Computed values

rev-vdW-DF2 run on Ta₂NbS₆ [#12] finished: magnetic moment = 0.00 μB per atom
r2SCAN meta-GGA run on fergusonite LaNbO4 [C2/c] finished: computed band gap = 4.32 eV; vs measured: band gap 4.35 eV (monoclinic fergusonite, powder, UV-vis diffuse reflectance)
r2SCAN+U run on Sr₃Co₂O₆ [#12] finished: bulk modulus = 115 GPa
r2SCAN meta-GGA run on TaSiS [#129] finished: volume = 17.4 Å³ per atom
r2SCAN meta-GGA run on Li₃Fe₄Ir₈Si [#221] finished: largest atomic moment = 3.30 μB, magnetisation = 0.91 T, size of the spin polarisation at Fermi level = 63 %, lead of parallel spins over the best other order = 14 meV per magnetic atom
r2SCAN+rVV10 run on Hg₁₁Cd₁₅Te₂₀Se₆ [#160], Agᵢ defect finished: volume that one added Ag atom takes up = 45.0 Å³, change of the cell's net moment with one Ag atom added = 0.00 μB
r2SCAN+U run on gamma′-vanadia finished: density = 3.13 g/cm³, energy above competing phases = 16 meV/atom; vs measured: V2O5 (rhombic, Pmmn): density 3.357 g/cm³ (291 K)
the study of adsorption in the RPA (on RPBE's orbitals and structures) run on NiAs-type PtBi [P63/mmc], (11-20) surface, sites: 2 finished: energy of CO on one atom less that at its best other site, in the RPA = 0.06 eV
r2SCAN meta-GGA run on Ni₃Ga₂GeSi₃ [#64], (601)-oriented surface, no spin (remark: perhaps lowered by a distortion) finished: surface energy = 1.18 J/m²
r2SCAN meta-GGA run on KCuTiSe₂S [#63] finished: volume = 21.6 Å³ per atom
r2SCAN meta-GGA run on beta-manganese monoboride finished: formation energy = -0.47 eV per atom; vs measured: formation enthalpy -0.39 eV/atom (orthorhombic, 298.15 K)
r2SCAN+rVV10 run on Rb₅Sc₄O₈ [#65] finished: shear modulus = 13 GPa, Young's modulus = 32 GPa